Computed values

Q: What does r²SCAN give for CuFe<sub>2</sub>S<sub>3</sub> in Cmc2<sub>1</sub>, No. 36?
A: The maximum on-site magnetic moment is 3.28 Bohr magnetons, the magnetization is 0.00 T and the min(E<sub>non</sub>-FM) − E<sub>FM</sub> is -267 meV per magnetic atom.
When CuFe2S3 (Pnma) is measured, the ordered moment is 3.2 μB (for Fe, roughly).

Task: estimate the r²SCAN+U result for FeGaRh<sub>2</sub>O<sub>6</sub> in R3, No. 146.
Answer: maximum on-site magnetic moment 3.90 Bohr magnetons, magnetization 0.00 T and min(E<sub>non</sub>-FM) − E<sub>FM</sub> -1.6 meV per magnetic atom

Q: What does r²SCAN give for TiTa<sub>3</sub> in Fm-3m, No. 225?
A: The maximum on-site magnetic moment is 0.74 Bohr magnetons, the magnetization is 0.19 T, the Fermi-level spin polarization magnitude is 3 % and the min(E<sub>non</sub>-FM) − E<sub>FM</sub> is 30 meV per magnetic atom.

Task: estimate the r²SCAN result for YbRh<sub>3</sub>Ga<sub>2</sub> in P6/mmm, No. 191 (remark: the magnetic order is undecided).
Answer: maximum on-site magnetic moment 0.30 Bohr magnetons, magnetization 0.04 T, Fermi-level spin polarization magnitude 57 % and min(E<sub>non</sub>-FM) − E<sub>FM</sub> 1 meV per magnetic atom

Task: estimate the r²SCAN result for MgIr<sub>2</sub>O<sub>6</sub> in P321, No. 150.
Answer: maximum on-site magnetic moment 0.53 Bohr magnetons, magnetization 0.00 T, Fermi-level spin polarization magnitude 0.00 % and min(E<sub>non</sub>-FM) − E<sub>FM</sub> -14 meV per magnetic atom

Q: What does r²SCAN+U give for Ca<sub>4</sub>CrIrV<sub>2</sub>O<sub>12</sub> in P-1, No. 2?
A: The maximum on-site magnetic moment is 2.32 Bohr magnetons, the magnetization is 0.00 T and the min(E<sub>non</sub>-FM) − E<sub>FM</sub> is -13 meV per magnetic atom.

Q: What does r²SCAN give for Sc<sub>7</sub>Ni<sub>2</sub>Ga in Cmc2<sub>1</sub>, No. 36?
A: The maximum on-site magnetic moment is 0.25 Bohr magnetons, the magnetization is 0.15 T and the Fermi-level spin polarization magnitude is 3 %.

Task: estimate the r²SCAN result for FeCoPt in I4mm, No. 107.
Answer: maximum on-site magnetic moment 3.16 Bohr magnetons, magnetization 1.64 T, Fermi-level spin polarization magnitude 58 % and min(E<sub>non</sub>-FM) − E<sub>FM</sub> 37 meV per magnetic atom

Q: What does r²SCAN give for Fe4Pd3Pt in P4/mmm?
A: The maximum on-site magnetic moment is 3.28 Bohr magnetons, the magnetization is 1.49 T, the Fermi-level spin polarization magnitude is 60 % and the min(E<sub>non</sub>-FM) − E<sub>FM</sub> is 73 meV per magnetic atom.

Q: What does r²SCAN give for NiWN<sub>2</sub> in P6<sub>3</sub>/mmc, No. 194?
A: The maximum on-site magnetic moment is 1.37 Bohr magnetons, the magnetization is 0.00 T, the Fermi-level spin polarization magnitude is 0.00 % and the min(E<sub>non</sub>-FM) − E<sub>FM</sub> is -93 meV per magnetic atom.

Task: estimate the r²SCAN+U result for MnGeO<sub>4</sub> in Cmmm, No. 65.
Answer: maximum on-site magnetic moment 2.57 Bohr magnetons, magnetization 0.00 T and min(E<sub>non</sub>-FM) − E<sub>FM</sub> -7 meV per magnetic atom

Q: What does r²SCAN give for Sr<sub>4</sub>Re<sub>6</sub>O<sub>19</sub> in P-3m1, No. 164 (remark: the magnetic order is undecided)?
A: The maximum on-site magnetic moment is 1.17 Bohr magnetons, the magnetization is 0.25 T and the Fermi-level spin polarization magnitude is 99 %.

Q: What does r²SCAN+rVV10 give for Ti<sub>6</sub>PbTe in Pm-3, No. 200 (remark: the magnetic order is undecided)?
A: The maximum on-site magnetic moment is 0.57 Bohr magnetons, the magnetization is 0.40 T, the Fermi-level spin polarization magnitude is 6 % and the min(E<sub>non</sub>-FM) − E<sub>FM</sub> is 4 meV per magnetic atom.

Task: estimate the r²SCAN+U result for CdVO3 in P-1.
Answer: maximum on-site magnetic moment 0.79 Bohr magnetons, magnetization 0.20 T and min(E<sub>non</sub>-FM) − E<sub>FM</sub> 2 meV per magnetic atom
As measured, CdVO3 (Pnma) has a net moment of 0.2 μB/atom (roughly, at 2 K, by SQUID magnetometry, on a polycrystal).

Task: estimate the r²SCAN+U result for Ta<sub>2</sub>V<sub>4</sub>O<sub>9</sub> in R-3c, No. 167.
Answer: maximum on-site magnetic moment 2.10 Bohr magnetons, magnetization 0.00 T and min(E<sub>non</sub>-FM) − E<sub>FM</sub> -293 meV per magnetic atom

Task: estimate the r²SCAN result for wurtzite-derived MnGeN<sub>2</sub>.
Answer: maximum on-site magnetic moment 3.86 Bohr magnetons, magnetization 0.00 T and min(E<sub>non</sub>-FM) − E<sub>FM</sub> -224 meV per magnetic atom
Experimentally, it has an ordered moment of 3.5 μB (for Mn, 298 K).

Task: estimate the r²SCAN+U result for Fe5O6 in P21.
Answer: maximum on-site magnetic moment 3.92 Bohr magnetons, magnetization 0.42 T and min(E<sub>non</sub>-FM) − E<sub>FM</sub> -91 meV per magnetic atom

Q: What does r²SCAN+U give for Ag<sub>2</sub>Zn<sub>2</sub>Fe(PO<sub>4</sub>)<sub>3</sub> in P2<sub>1</sub>, No. 4?
A: The maximum on-site magnetic moment is 3.80 Bohr magnetons, the magnetization is 0.00 T and the min(E<sub>non</sub>-FM) − E<sub>FM</sub> is -1 meV per magnetic atom.

Q: What does r²SCAN give for ZnCrTe2 in I-42d?
A: The maximum on-site magnetic moment is 3.70 Bohr magnetons, the magnetization is 0.39 T, the Fermi-level spin polarization magnitude is 100 % and the min(E<sub>non</sub>-FM) − E<sub>FM</sub> is 49 meV per magnetic atom.

Task: estimate the r²SCAN+rVV10 result for TlMn2InTe4 in Ima2.
Answer: maximum on-site magnetic moment 4.20 Bohr magnetons, magnetization 0.00 T and min(E<sub>non</sub>-FM) − E<sub>FM</sub> -204 meV per magnetic atom

Q: What does r²SCAN+rVV10 give for Cs<sub>4</sub>Pd in P-6m2, No. 187 (remark: the magnetic order is undecided)?
A: The maximum on-site magnetic moment is 0.02 Bohr magnetons, the magnetization is 0.01 T and the Fermi-level spin polarization magnitude is 27 %.

Task: estimate the r²SCAN result for L10 NiCu.
Answer: maximum on-site magnetic moment 0.37 Bohr magnetons, magnetization 0.19 T, Fermi-level spin polarization magnitude 57 % and min(E<sub>non</sub>-FM) − E<sub>FM</sub> 7 meV per magnetic atom

Task: estimate the r²SCAN result for NiRh<sub>3</sub>O<sub>6</sub> in R3, No. 146.
Answer: maximum on-site magnetic moment 1.47 Bohr magnetons, magnetization 0.12 T, Fermi-level spin polarization magnitude 84 % and min(E<sub>non</sub>-FM) − E<sub>FM</sub> 18 meV per magnetic atom

Task: estimate the r²SCAN result for Fe<sub>2</sub>PdPt in P4/mmm, No. 123.
Answer: maximum on-site magnetic moment 3.28 Bohr magnetons, magnetization 1.50 T, Fermi-level spin polarization magnitude 63 % and min(E<sub>non</sub>-FM) − E<sub>FM</sub> 59 meV per magnetic atom